DFT results

At the MACE-MPA-0 (machine-learned potential) level, Hf3NbO8 in Pm-3m (remark: without LO-TO splitting) shows a highest zone-center phonon frequency of 664 cm⁻¹. According to DFT-PBEsol, ordered ZnSe0.75S0.25 in P-43m (remark: without LO-TO splitting) has a highest zone-center phonon frequency of 289 cm⁻¹. According to DFT-PBEsol, rock-salt lanthanum monoarsenide (-2% (001) biaxial strain) (remark: without LO-TO splitting) has a highest zone-center phonon frequency of 152 cm⁻¹. At the DFT-PBEsol level, ordered Ta0.5Nb0.5C in P-6m2 (same cell size and shape as TaNbN2) (remark: without LO-TO splitting) shows a highest zone-center phonon frequency of 744 cm⁻¹. According to DFT-PBEsol, AlBN2 in P-4m2 (-1% (110) biaxial strain) (remark: without LO-TO splitting) has a highest zone-center phonon frequency of 947 cm⁻¹. At the DFT-PBEsol level, Sc2InGaO6 in R3 (+1.5% uniaxial strain parallel to [1-100]) (remark: without LO-TO splitting) shows a highest zone-center phonon frequency of 629 cm⁻¹. According to GFN1-xTB (tight binding), SiGe in Pmma (-3% biaxial strain in the (100) plane) (remark: without LO-TO splitting) has a highest zone-center phonon frequency of 448 cm⁻¹. When Si0.5Ge0.5 (diamond-type random alloy, Fd-3m) is measured, the highest zone-centre phonon is 490 cm⁻¹ (film, 300 K, Raman scattering). At the MACE-MPA-0 (machine-learned potential) level, ordered Mg0.8Zn0.2O in C2/m (remark: without LO-TO splitting) shows a highest zone-center phonon frequency of 546 cm⁻¹. At the DFT-PBEsol level, In4NPAs2 in Cm (remark: without LO-TO splitting) shows a highest zone-center phonon frequency of 451 cm⁻¹. According to PET-OMAD-S (machine-learned potential), ordered W0.5Mo0.5N in Pmm2 (+1% (001) biaxial strain) (remark: without LO-TO splitting) has a highest zone-center phonon frequency of 550 cm⁻¹. At the DFT-PBEsol level, ordered Hg0.25Zn0.75S in P3m1 (remark: without LO-TO splitting) shows a highest zone-center phonon frequency of 338 cm⁻¹. At the DFT-PBEsol level, Sr2ScTaO6 in Amm2 (remark: without LO-TO splitting) shows a highest zone-center phonon frequency of 800 cm⁻¹. At the DFT-r2SCAN level, KTaO3 in Pm-3m (-2% biaxial strain in the (001) plane) (remark: without LO-TO splitting) shows a highest zone-center phonon frequency of 602 cm⁻¹. As measured, unstrained KTaO3 (Pm-3m) has a highest zone-centre phonon of 546 cm⁻¹ (single crystal, 300 K, hyper-Raman scattering). According to MACE-MPA-0 (machine-learned potential), Ca2OsH6 in Fm-3m (+2% biaxial strain in the (110) plane, other dimensions held) (remark: without LO-TO splitting) has a highest zone-center phonon frequency of 1897 cm⁻¹. According to DFT-PBEsol, indium gallium zinc oxide in R3m (-2.4% (0001) biaxial strain) (remark: without LO-TO splitting) has a highest zone-center phonon frequency of 630 cm⁻¹. At the PET-OMAD-S+D3(BJ) (machine-learned potential) level, HfPtS2Se2 in Pm (+2.25% shear strain between [010] and [100]) (remark: without LO-TO splitting) shows a highest zone-center phonon frequency of 337 cm⁻¹. At the DFT-PBE level, Ga2S3 in R-3c (remark: without LO-TO splitting) shows a highest zone-center phonon frequency of 345 cm⁻¹. Experiment gives Ga2S3 (Cc) a highest zone-centre phonon of 407 cm⁻¹ (powder, Raman scattering). At the SevenNet-l3i5+D3(BJ) (machine-learned potential) level, cubic perovskite KMgF3 in Pm-3m (+1% biaxial strain in the (110) plane) (remark: without LO-TO splitting) shows a highest zone-center phonon frequency of 452 cm⁻¹. Measurements on unstrained KMgF3 (Pm-3m) find a highest zone-centre phonon of 456.7 cm⁻¹ (single crystal, infrared reflectivity at room temperature). At the PET-MAD-S 1.6+D3(BJ) (machine-learned potential) level, Mg2GeSiN4 in Pc (remark: without LO-TO splitting) shows a highest zone-center phonon frequency of 892 cm⁻¹. At the PET-OMat-S (machine-learned potential) level, MnFePdNi5 in Pmm2 (remark: without LO-TO splitting) shows a highest zone-center phonon frequency of 270 cm⁻¹. According to DFT-PBEsol, B2NP in P3m1 (-1% uniaxial strain parallel to [1-100]) (remark: without LO-TO splitting) has a highest zone-center phonon frequency of 958 cm⁻¹. According to SevenNet-l3i5 (machine-learned potential), Pb2SnNbO6 in P4/mmm (remark: without LO-TO splitting) has a highest zone-center phonon frequency of 587 cm⁻¹. According to MACE-MPA-0 (machine-learned potential), NbMoN2 in Imm2 (remark: without LO-TO splitting) has a highest zone-center phonon frequency of 584 cm⁻¹. According to DFT-r2SCAN, ScAlBN3 in P3m1 (remark: without LO-TO splitting) has a highest zone-center phonon frequency of 1055 cm⁻¹. At the PET-OMat-S (machine-learned potential) level, zinc-blende aluminium phosphide in F-43m (remark: without LO-TO splitting) shows a highest zone-center phonon frequency of 427 cm⁻¹. As measured, it has a zone-centre TO phonon of 54.5 meV (zincblende). At the MACE-MPA-0 (machine-learned potential) level, Ba3NP in Pm-3m (on the lattice of Sr3NP) (remark: without LO-TO splitting) shows a highest zone-center phonon frequency of 225 cm⁻¹. According to DFT-PBEsol, PtNi3Al4 in R3 (remark: without LO-TO splitting) has a highest zone-center phonon frequency of 403 cm⁻¹. At the DFT-r2SCAN level, BaSrTi2O6 in Amm2 (+3% biaxial strain in the (001) plane) (remark: without LO-TO splitting) shows a highest zone-center phonon frequency of 638 cm⁻¹. According to EAM (force field), CoNi2Fe2 in R3m (remark: without LO-TO splitting) has a highest zone-center phonon frequency of 289 cm⁻¹. At the DFT-PBE level, ordered Cs0.5Rb0.5F in P4/mmm (remark: without LO-TO splitting) shows a highest zone-center phonon frequency of 160 cm⁻¹. At the DFT-PBE level, Ba2TiTaO6 in P4/mmm (remark: without LO-TO splitting) shows a highest zone-center phonon frequency of 633 cm⁻¹. According to PET-MAD-S 1.6 (machine-learned potential), NaAlSi in P4/nmm (+0.75% uniaxial strain parallel to [001]) (remark: without LO-TO splitting) has a highest zone-center phonon frequency of 399 cm⁻¹.